Simulation summary

| compound | space group | case | functional | remark | result | observed |
|---|---|---|---|---|---|---|
| Ru2CoSi | F-43m | on the lattice of Fe2CoSi | HSEsol | - | D(E) averaged from about 0.2 eV below to about 0.2 eV above EF 0.357 states/eV per atom; spin polarisation in the vicinity of the Fermi level 0.68 %; largest atomic spin magnetic moment 1.757 μB | - |
| Cd2Mg3S3Se2 | Imm2 | - | r²SCAN | - | reciprocal of the direction-averaged inverse hole effective mass 0.554 m0 | - |
| orthorhombic PdSi | - | at 3 GPa | optPBE-vdW | - | D(E) averaged from about 0.2 eV below to about 0.2 eV above EF 0.254 states/eV per atom | - |
| Cs2RbFeF6 | I4/m | - | r²SCAN | doubtful: it includes the strain energy of another functional's geometry | formation energy from the elements -2.94 eV atom⁻¹ | - |
| Ni4SnSb | P4mm | - | SevenNet-l3i5 (machine-learned potential) | without LO-TO splitting | ω_max(Γ) 231 cm⁻¹ | - |
| BaZn2As2 | P-3m1 | +1% biaxial strain in the (0001) plane | r²SCAN | - | calculated E_gap 0.44 eV | unstrained BaZn2As2 (tetragonal ThCr2Si2-type (beta), I4/mmm): band gap 0.23 eV (ceramic, four-probe dc conductivity) |
| SrTi3O7 | P21/m | +2% uniaxial strain along [100] | GGA-PBEsol | - | me* 1.51 m0 | - |
| SnPbAs2 | R3m | +1.2% shear strain between [11-20] and [1-100] | HSE12 | - | calculated E_gap 0.00 eV | - |